We ran r²SCAN on 2H-YCuO2 (remark: doubtful) and found that its lattice thermal conductivity along the c axis at 300 K is 25.91 W/(m K).

When Al5P2Sb3 in R3m is calculated with r²SCAN (remark: doubtful), the lattice thermal conductivity along the c axis at 300 K is 18.03 W/(m K).

We ran GGA-PBEsol on beta-cristobalite-type GeO2 in I-42d (+3% biaxial strain in the (001) plane) (remark: doubtful: two programs disagree under PBEsol) and found that its lattice thermal conductivity along the c axis at 300 K is 6.223 W/(m K) and its mean lattice thermal conductivity at 300 K with a single isotope of each element is 9.558 W/(m K). When GeO2 (P42/mnm) is measured, the thermal conductivity is 52.9 W/(m K) (film, 1100 nm, along c, 300 K, time-domain thermoreflectance).

When Al2B3N5 in R3m ((0001) plane strained biaxially by -1.5%) is calculated with r²SCAN (remark: doubtful), the lattice thermal conductivity along the c axis at 300 K is 52.53 W/(m K).

We ran GGA-PBEsol on KInO2 in P63/mmc (remark: doubtful: two programs disagree under PBEsol) and found that its lattice thermal conductivity along the c axis at 300 K is 5.008 W/(m K).

We ran GGA-PBEsol on Sc5Ga3N8 in R-3m (remark: doubtful) and found that its lattice thermal conductivity along the c axis at 300 K is 7.415 W/(m K).

We ran GGA-PBEsol on In3Ga3Sb5As in P3m1 (remark: doubtful) and found that its lattice thermal conductivity along the c axis at 300 K is 7.173 W/(m K).

We ran r²SCAN on AgIn3P2Se2 in P-4m2 (remark: doubtful: two programs disagree under PBEsol) and found that its lattice thermal conductivity along the c axis at 300 K is 1.232 W/(m K).

We ran GGA-PBEsol on BeCd2ZnS4 in R3m (remark: doubtful) and found that its lattice thermal conductivity along the c axis at 300 K is 2.683 W/(m K).

We ran r²SCAN on Cd2HgSe3 in P3m1 (remark: doubtful: two programs disagree under PBEsol) and found that its lattice thermal conductivity along the c axis at 300 K is 1.286 W/(m K).

When InGa3N4 in P3m1 is calculated with r²SCAN (remark: doubtful), the lattice thermal conductivity along the c axis at 300 K is 57.26 W/(m K). When In0.25Ga0.75N (alloy, P63mc) is measured, the thermal conductivity is 2.8 W/(m K) (film, 608 nm, 295 K, time-domain thermoreflectance).

When CdHgS2 in P3m1 (4/4 superlattice) is calculated with GGA-PBEsol (remark: doubtful), the lattice thermal conductivity along the c axis at 300 K is 1.621 W/(m K).

When In5GaSb6 in P-4m2 is calculated with GGA-PBEsol (remark: doubtful), the lattice thermal conductivity along the c axis at 300 K is 7.173 W/(m K).

When ScIn3GaN5 in R3m is calculated with r²SCAN (remark: doubtful), the lattice thermal conductivity along the c axis at 300 K is 23.05 W/(m K).

When NaGeAs in R3m is calculated with r²SCAN (remark: doubtful: two programs disagree under PBEsol), the lattice thermal conductivity along the c axis at 300 K is 1.974 W/(m K).

When Sc4In2GaN7 in R3m is calculated with r²SCAN (remark: doubtful), the lattice thermal conductivity along the c axis at 300 K is 4.416 W/(m K).

We ran GGA-PBEsol on MgHgZn2Se4 in P3m1 (remark: doubtful) and found that its lattice thermal conductivity along the c axis at 300 K is 1.149 W/(m K).

When AlTe in R3m (at 4 GPa) is calculated with rev-vdW-DF2 (remark: doubtful), the lattice thermal conductivity along the c axis at 300 K is 5.334 W/(m K).

We ran r²SCAN on Cd7Se5Te2 in R3m (remark: doubtful) and found that its lattice thermal conductivity along the c axis at 300 K is 4.185 W/(m K).

When Cd3Hg2S5 in R3m is calculated with r²SCAN (remark: doubtful: two programs disagree under PBEsol), the lattice thermal conductivity along the c axis at 300 K is 0.816 W/(m K).

When Mg3BN3 in P4/mmm is calculated with r²SCAN (remark: doubtful), the lattice thermal conductivity along the c axis at 300 K is 12.90 W/(m K).

We ran r²SCAN on ZrSiC2 in P3m1 (P = 7.5 GPa) (remark: doubtful: two programs disagree under PBEsol) and found that its lattice thermal conductivity along the c axis at 300 K is 26.76 W/(m K).

When Sc2CF2 in P-3m1 is calculated with GGA-PBEsol (remark: doubtful), the lattice thermal conductivity along the c axis at 300 K is 2.779 W/(m K).

We ran r²SCAN on HgZn7S6Se2 in P3m1 (remark: doubtful) and found that its lattice thermal conductivity along the c axis at 300 K is 1.757 W/(m K).

When InGa2AlSb4 in P3m1 is calculated with r²SCAN (remark: doubtful), the lattice thermal conductivity along the c axis at 300 K is 11.80 W/(m K).

When CdHgTe2 in P-4m2 (2/2 superlattice) is calculated with GGA-PBEsol (remark: doubtful), the lattice thermal conductivity along the c axis at 300 K is 1.654 W/(m K).

When MgHgZn2Te4 in R3m is calculated with GGA-PBEsol (remark: doubtful: two programs disagree under PBEsol), the lattice thermal conductivity along the c axis at 300 K is 0.983 W/(m K).

When HfS2 in R-3m is calculated with rVV10 (remark: doubtful: two programs disagree under rVV10), the lattice thermal conductivity along the c axis at 300 K is 2.459 W/(m K).

When Ga6As5Sb in P-4m2 is calculated with GGA-PBEsol (remark: doubtful), the lattice thermal conductivity along the c axis at 300 K is 15.54 W/(m K).

When In4AlP2As3 in R3m is calculated with GGA-PBEsol (remark: doubtful: two programs disagree under PBEsol), the lattice thermal conductivity along the c axis at 300 K is 13.98 W/(m K).

We ran rev-vdW-DF2 on CdCl2 in P-3m1 (remark: doubtful: two programs disagree under rev-vdW-DF2) and found that its lattice thermal conductivity along the c axis at 300 K is 0.722 W/(m K).

We ran GGA-PBEsol on AlBN2 in P-4m2 (remark: doubtful) and found that its lattice thermal conductivity along the c axis at 300 K is 99.34 W/(m K).